DFT results

Crystal  Symmetry  Case  Method  Remark  Result  experiment
Ag2PbBr4  C2/m  -  r²SCAN  doubtful: it relaxed to a cell whose proportions differ from the given one's by over 8%  hole effective mass (harmonic mean over directions) 1.462 mₑ; Voigt–Reuss–Hill shear modulus 5.63 GPa; polycrystalline Young's modulus (Hill) 15.60 GPa; Hill-averaged Poisson ratio 0.385; longitudinal acoustic velocity (polycrystalline average) 2.326 km s⁻¹  -
BrCl2HK4  P2/m  -  r²SCAN  -  E_f -1.69 eV/atom  -
Sn6STe5  P-3m1  on the lattice of Pb6STe5  HISS+SOC  -  theoretical E_gap 0.27 eV  -
lanthanum tin oxide (La6Sn3O2)  I4/mmm  -  MACE-MPA-0 (machine-learned potential)  -  E_f -1.59 eV/atom  -
barium calcium nitride (BaCaN12)  Pm  -  HSEsol+SOC  -  ω_max(Γ) of the simulation cell 2302 cm⁻¹  -
Pt-Pd-Ni compound PtPdNi4  F-43m  -  r2SCAN+rVV10  -  volume 12.0 Å³ per atom  -
Fe-Pd compound FePd  I41/amd  +1% biaxial strain in the (001) plane, other dimensions held  r²SCAN  -  lowest zone-center optical phonon frequency (negative if imaginary) -273.5 cm⁻¹  -
potassium iridium fluoride (KIrF6)  R-3m  -  Hartree-Fock  -  volume 17.0 Å³ per atom  -
H2SSe3Y2  Pm  -  rVV10  -  volume 23.8 Å³ per atom  -
Fe3PbGe2  P-6m2  -  PBEsol+DMFT  -  largest lasting magnetic moment of any d shell in the paramagnetic regime 1.555 μ_B; instantaneous d-shell moment (maximum over sites) 2.203 μ_B; mass enhancement factor 3.879  -
hafnium bismuth nitride (Hf2BiN)  P63/mmc  -  PET-OMat-S (machine-learned potential)  doubtful: it relaxed to a cell whose proportions differ from the given one's by over 8%  E_f -0.82 eV/atom  -
cadmium telluride (CdTe)  -  -1% biaxial strain in the (110) plane  PBEsol  -  volume 33.8 Å³ per atom  unstrained CdTe (F-43m): volume 34.01 Å³/atom (diffraction)
Mg2Pd2Al  Immm  +1.5% uniaxial strain along [001]  PET-OMAD-S (machine-learned potential)  without LO-TO splitting  highest phonon wavenumber at q = 0 (without LO–TO splitting) 378 cm⁻¹  -
Ca-Rh-Cu-Ga compound Ca2RhCuGa  Imm2  -  LDA  -  N(E) within ~0.2 eV of EF 0.513 states/eV per atom  -
CSi5  P3m1  -1.6% biaxial strain in the (0001) plane  optPBE-vdW  -  N(E) within ~0.2 eV of EF 0.099 states/eV per atom; E(ε) − E(0) 5.906 meV atom⁻¹; mean in-plane normal stress in the tension-positive convention -3.307 GPa  -
lithium titanium telluride (LiTiTe2)  P-3m1  -  LDA  -  N(E) within ~0.2 eV of EF 0.675 states/eV per atom; avg. Fermi velocity vF 3.209 10⁵ m/s; largest on-site spin moment 0.000 μ_B  -